Simulation summary

Calculations on CdI2-type HfSe2 (+1% uniaxial strain along [0001]) with HSE06+D3(BJ) yield a computed smallest direct gap of 2.242 eV. In the lab, unstrained HfSe2 (1T, P-3m1) shows a smallest direct gap of 2.02 eV (reflectivity).
With EAM (force field), we obtain for Al2CuPtTi2 (space group P-6m2) an isotropic shear modulus μ (Hill approximation) of 19.56 GPa, a Young's modulus (Voigt–Reuss–Hill average) of 54.88 GPa, an elastic stiffness coefficient c11 of 128.6 GPa, an elastic stiffness coefficient c12 of 87.22 GPa, an elastic stiffness coefficient c13 of 56.23 GPa and an elastic stiffness coefficient c33 of 196.7 GPa.
Calculations on Zn4NiAu (space group P4/mmm) with MACE-MPA-0 (machine-learned potential) yield an elastic stiffness coefficient c11 of 100.7 GPa, an elastic stiffness coefficient c12 of 108.9 GPa, an elastic stiffness coefficient c13 of 98.63 GPa, an elastic stiffness coefficient c33 of 140.3 GPa and an elastic stiffness coefficient c44 of 61.53 GPa.
With r2SCAN, we obtain for GaSnNaF6 (space group P312) a cell volume per atom of 14.3 A^3/atom.
Calculations on Ti2AlSn (space group I-4m2) with HSE06 yield a bulk elastic modulus of 123 GPa.
With r2SCAN+D3(BJ), we obtain for Hf2ZrSe4Te2 (space group P3m1) a DOS near E_F (about ±0.2 eV) of 0.139 states/eV per atom.
With r2SCAN, we obtain for MgAl2TiO6 (space group R3) (-1.2% uniaxial strain along [0001]) (remark: without LO-TO splitting) a highest phonon wavenumber at q = 0 (without LO–TO splitting) of 735 cm-1.
With HSE06, we obtain for InAl3N3Sb (space group P3m1) a computed band gap of 0.00 eV.